MgMoZr$_{2}$ [P4/mmm] by DFT-r2SCAN → a 3.438 angstrom, c-axis length 6.983 angstrom
trirutile Bi$_{2}$MgO$_{6}$, As incorporated on the Bi sublattice, 1 in every 8 substituted by DFT-r2SCAN → a 4.799 angstrom, c-axis length 9.614 angstrom, average bond length at the dopant site (6 nearest neighbors) 1.884 angstrom, relative variation of the volume per atom -3.257 %
CaAg2 [Imma] by DFT-r2SCAN → a 4.660 angstrom, b-axis lattice constant 7.297 angstrom, c-axis length 8.136 angstrom; vs experiment: a = 4.68, b = 7.26, c = 8.14 Å (diffraction, on the paper's own axes)
Ag$_{2}$HgI$_{4}$ [P-42m], Al incorporated on the Hg sublattice, 1 in every 4 substituted by DFT-r2SCAN → a 6.511 angstrom, c-axis length 6.343 angstrom, average bond length at the dopant site (4 nearest neighbors) 2.577 angstrom, relative variation of the volume per atom -0.076 %
ilmenite NiO$_{3}$Ti by DFT-HSE06 (remark: not the ground state) → a 5.023 angstrom, c-axis length 13.79 angstrom, ρ 5.113 g cm⁻³, nearest-neighbor distance averaged over all atoms 1.896 angstrom, shortest interatomic distance d$_{min}$ 1.857 angstrom; vs experiment: a = 5.044, c = 13.819 Å (ilmenite), density 5.08 g/cm³
2H-CuO$_{2}$Y, Mn incorporated on the Cu sublattice, 1 in every 8 substituted by DFT-HSE06 → a 3.530 angstrom, c-axis length 11.42 angstrom, average bond length at the dopant site (2 nearest neighbors) 1.854 angstrom, relative variation of the volume per atom 0.472 %
Ba2MgTeO6 [Fm-3m] by DFT-r2SCAN → a 8.138 angstrom
molybdenite (MoS$_{2}$) [P6$_{3}$/mmc], Y incorporated on the Mo sublattice, 1 in every 8 substituted by rVV10 → a 3.300 angstrom, c-axis length 12.29 angstrom, average bond length at the dopant site (6 nearest neighbors) 2.615 angstrom, relative variation of the volume per atom 4.197 %
PdV [P4/nmm] by DFT-r2SCAN → a 3.053 angstrom, c-axis length 6.068 angstrom, ρ 9.241 g cm⁻³, nearest-neighbor distance averaged over all atoms 2.565 angstrom, shortest interatomic distance d$_{min}$ 2.565 angstrom
ClS$_{6}$Se$_{17}$Zr$_{12}$, two-dimensional (2D) nanosheet by DFT-PBEsol → a 12.80 angstrom, b-axis lattice constant 22.17 angstrom, vertical distance between the top and bottom atoms 3.261 angstrom
AlCu$_{3}$Y$_{2}$Zn$_{4}$ [P-4m2] by DFT-r2SCAN (remark: doubtful: the k-mesh, or the interpolation on it, may be too coarse) → a 3.953 angstrom, c-axis length 10.87 angstrom
C$_{4}$SiTa$_{2}$Ti [P3m1], Bi incorporated on the Ta sublattice (site 1 of 2), 1 in every 8 substituted by DFT-r2SCAN → a 3.314 angstrom, c-axis length 11.16 angstrom, average bond length at the dopant site (4 nearest neighbors) 2.324 angstrom, relative variation of the volume per atom 2.562 %
Sr2Ir4InSb3 [C222], Sn substituting for Sb (4-fold site), 1 in 9 by DFT-r2SCAN → a 6.282 angstrom, b-axis lattice constant 6.285 angstrom, c-axis length 11.10 angstrom, average bond length at the dopant site (4 nearest neighbors) 2.709 angstrom, relative variation of the volume per atom 0.046 %
PdSiZr [Pnma] by DFT-r2SCAN → a 6.635 angstrom, b-axis lattice constant 3.899 angstrom, c-axis length 7.613 angstrom; vs experiment: a = 6.59, b = 3.89, c = 7.57 Å (quoted from experiment, on the paper's own axes)
Cs2U2O7 [C2/m] by DFT-PBEsol → a 14.49 angstrom, b-axis lattice constant 4.299 angstrom, c-axis length 7.502 angstrom
4H hexagonal Ag, substitutional Sb (site 1 of 2), 1 in every 36 substituted by DFT-r2SCAN → a 2.915 angstrom, c-axis length 9.519 angstrom, average bond length at the dopant site (12 nearest neighbors) 2.962 angstrom, relative variation of the volume per atom 1.113 %